{"formula": "orthorhombic MgB2C2", "sg": "#60", "xc": "DFT (PBEsol)", "magnetization M [μB/atom]": 0.0}
{"formula": "orthorhombic BaNb2O6", "sg": "#20", "xc": "r2SCAN meta-GGA", "rigidity modulus [GPa]": 59, "Young's modulus [GPa]": 148}
{"formula": "orthorhombic La4Zn3O9 (lanthanum zinc oxide)", "sg": "#62", "xc": "r2SCAN meta-GGA", "bulk modulus B0 [GPa]": 107}
{"formula": "cubic InAlF6 (indium aluminum fluoride)", "sg": "#225", "case": "(111) surface plane", "xc": "r2SCAN meta-GGA", "surface energy γ [J/m2]": 1.0}
{"formula": "tetragonal BiCuCl4 (bismuth copper chloride)", "sg": "#91", "xc": "r2SCAN meta-GGA", "crystallographic density Dx [g/cm^3]": 4.25, "energy relative to competing phases [meV atom⁻¹]": 17, "energy of cohesion [eV atom⁻¹]": 2.83}
{"formula": "cubic Cu4Hf3S8 (copper hafnium sulfide)", "sg": "#212", "xc": "r²SCAN+rVV10", "remark": "with most of the surface rearranged", "Wulff-averaged surface energy [J/m2]": 0.65, "surface area fraction of the dominant form on the equilibrium crystal shape [%]": 65, "degree of flatness of the equilibrium particle shape": 1, "equilibrium crystal shape (ECS) elongation": 1, "Wulff shape sphericity Ψ": 0.94, "E_form (5 nm NP) [eV atom⁻¹]": -1.065}
{"formula": "Ru2VGe", "sg": "Fm-3m", "case": "(111) surface", "xc": "r2SCAN meta-GGA", "surface energy γ [J/m2]": 2.2}
{"formula": "GaSbTe", "sg": "Pnma", "xc": "r2SCAN meta-GGA", "V/N [Å3/atom]": 33}
{"formula": "rhombohedral Sc6WO12 (scandium tungsten oxide)", "sg": "#148", "xc": "HSE06 hybrid DFT", "calculated direct gap Eg^dir [eV]": 4.83, "calculated band gap with SOC [eV]": 4.61}
{"formula": "orthorhombic Cd2Cr3IrS8 (cadmium chromium iridium sulfide)", "sg": "#51", "xc": "r2SCAN meta-GGA", "maximum atomic magnetic moment μ_max [μ_B]": 2.81, "spontaneous magnetization [T]": 0.00, "energy advantage of parallel spin alignment over the best alternative arrangement [meV per magnetic atom]": -3}
{"formula": "LiSr4AgAs2Te2", "sg": "Pmmn", "xc": "r²SCAN+rVV10", "calculated direct gap Eg^dir [eV]": 1.24}
{"formula": "C14 CaMg2", "xc": "r2SCAN meta-GGA", "V/N [Å3/atom]": 28, "experimental value": "volume 28.74 Å³/atom (293 K, diffraction)"}